Simulation summary

Task: estimate the DFT (LDA) result for CaPdO3 (space group P63/mmc, no. 194).
Answer: computed lowest direct bandgap 1.676 eV

Q: What does hybrid DFT (HSE06) give for TlCuBrI (space group P3m1, no. 156)?
A: The computed lowest direct bandgap is 2.603 eV and the mh* (harmonic average over directions) is 0.685 m0.

Task: estimate the HSE06+D3(BJ) result for C52H46O4 (space group P-1, no. 2) (at 1 GPa).
Answer: computed lowest direct bandgap 2.651 eV

Task: estimate the vdW-DF2 result for Mg2Pb3GeSn2S8 (space group C2/m, no. 12).
Answer: computed lowest direct bandgap 0.163 eV

Q: What does DFT (LDA) give for ordered Cd0.75Hg0.25S0.5Se0.5 (space group R3m, no. 160)?
A: The computed lowest direct bandgap is 0.187 eV.

Task: estimate the DFT (LDA) result for ordered Mg0.5Zn0.5S0.5Se0.5 (space group Pm, no. 6) (-1.6% biaxial strain in the (001) plane).
Answer: computed lowest direct bandgap 1.931 eV

Q: What does hybrid DFT (HSE06) give for MgO2 (space group Pa-3)?
A: The computed lowest direct bandgap is 6.647 eV.
Measurements on MgO2 (Pa-3) find an optical gap of 4.41 eV (nanostructure, UV-Vis absorption).

Q: What does PBEsol0+SOC give for Rb2TiWN4 (space group I-4)?
A: The computed lowest direct bandgap is 3.549 eV.